Compound	Symmetry	System	Method	Remark	Result	expt.
CsCl-type PdCa	-	-	PBEsol	-	energy of formation -0.6 eV/atom	-
La3NOS2	C2/m	(110) surface, 7.8 Å film	vdW-DF	doubtful: it includes the strain energy of another functional's geometry	surface energy 1.2 J/m2	-
Ba₅SbP₂	No. 69	neutral missing Sb atom, 32-atom host supercell, chemical potentials taken from the elemental phases	vdW-DF-cx	doubtful: it includes the strain energy of another functional's geometry	defect formation energy 5.1 eV	-
InZnRhSr	No. 160	-	r2SCAN	-	lattice constant a 4.402 Å; lattice constant c 17.40 Å	-
Co₈RhTa₃	No. 10	Ta-site Sc (next to 12 Co), 1 in every 6 substituted	HSE06	-	density of states within about 0.4 eV of the Fermi level 0.294 states/eV per atom	-
Ga₂Fe₃	No. 166	-	HSE12	doubtful: the cells may be in different spin or electronic states, so their differences needn't come from the stated change	density of states within about 0.2 eV of the Fermi level 0.193 states/eV per atom; spin polarisation near the Fermi level -13.37 %; largest spin moment on one atom 2.979 μB	-
NbTiCAs	No. 187	-	PET-MAD-S 1.6 (machine-learned potential)	-	energy of formation -0.9 eV/atom	-
Co₃Ge₂(101̄1)	No. 166	8.3 Å slab	r2SCAN	doubtful	work function 4.6 eV	-
Ni₅Fe₄Mn(110)	No. 83	11.7 Å slab	HSE06	-	net moment 2.0 μB/atom	-
TiS₃	No. 11	S-site Ge (site 2 of 3), 1 in every 24 substituted	r²SCAN+rVV10	doubtful	calculated gap between filled and empty levels 0.128 eV	-
Cs₂PoI₆(111)	No. 225	20.3 Å slab	LDA	doubtful: it includes the strain energy of another functional's geometry	surface energy 0.1 J/m2	-
CoGe(100)	No. 62	8.0 Å slab	r2SCAN	doubtful: the reference from which the result counts may be unsound	surface energy 1.9 J/m2	-
Al4As3Sb	Cm	-	SCAN0	-	calculated widest gap near the Fermi level 2.613 eV; calculated gap between filled and empty levels 2.613 eV	-
ZrHf₂S₄Se₂	-	nanosheet	r2SCAN	-	ionization energy 6.5 eV	-
HfScP₂(110)	No. 141	5.5 Å slab	PET-OMat-S (machine-learned potential)	-	surface energy 1.6 J/m2	-
Ag₂Ca₃F₈(100)	No. 10	6.7 Å slab	HSE06	-	calculated smallest direct gap 4.023 eV	-
Tl₃Na₂Br₅(110)	No. 12	8.4 Å slab	r²SCAN+SOC	doubtful: it includes the strain energy of another functional's geometry	surface energy 0.2 J/m2	-
CdMg₃CsAs₃	No. 25	neutral missing Cd atom, 32-atom host supercell, chemical potentials taken from the elemental phases	SCAN	doubtful: it includes the strain energy of another functional's geometry	defect formation energy 2.2 eV	-
Ag₂Au₇	No. 162	-	PBEsol	-	density of states within about 0.2 eV of the Fermi level 0.257 states/eV per atom	-
KAsF₆(001)	No. 12	16.8 Å slab	LDA	doubtful: it includes the strain energy of another functional's geometry	surface energy 0.1 J/m2	-
HfZrTiTe4Se2	Cm	-	rev-vdW-DF2	-	energy of formation -1.0 eV/atom	-
Ir₃Nb(101̄0)	No. 194	9.6 Å slab	rev-vdW-DF2	doubtful: it includes the strain energy of another functional's geometry	surface energy 3.3 J/m2	-
Rh₈Nb	No. 139	-	HSE12s	-	calculated band gap 0.0 eV	-
Rh₁₂Ce₄Si	No. 229	neutral Si-on-Rh antisite defect (12-fold site), 34-atom host supercell, chemical potentials taken from the elemental phases	r2SCAN	-	defect formation energy -1.0 eV	-
SnSeTe(100)	No. 12	11.6 Å slab	PBEsol	doubtful: the cell's symmetry or starting geometry may have kept it from a lower structure	surface energy 0.2 J/m2	-
CuCsC₂	No. 131	neutral missing Cu atom, cell size N_atoms = 32	PBEsol	doubtful: the moment doesn't fit the electron count, so bands are partly filled on this k-mesh	net spin moment of the cell 0.888 μB; largest spin moment on one atom 0.126 μB	-
Ga2TeS	P63mc	sheet, 4 layers	LDA	doubtful	ionization energy 4.1 eV	-
Sn₂Ge₄SeTe₅	No. 1	neutral missing Te atom (site 5 of 5), 24-atom host supercell, chemical potentials taken from the elemental phases	r2SCAN	doubtful: it includes the strain energy of another functional's geometry	defect formation energy 1.0 eV	-
In₄As₃PS₄	No. 8	-	sX-LDA	-	calculated band gap 0.0 eV	-
Ag₂PrLaO₅	No. 8	-	SevenNet-0 (machine-learned potential)	-	elastic Debye temperature 283.8 K	-
zircon VLuO₄	-	-	LDA	-	calculated widest gap near the Fermi level 2.831 eV; calculated gap between filled and empty levels 2.831 eV	band gap = 3.87 eV (luminescence excitation spectra)
Zr₃Se₂	No. 139	Se-site C, 10% C-doped	HSE06	-	density of states within about 0.4 eV of the Fermi level 0.345 states/eV per atom	-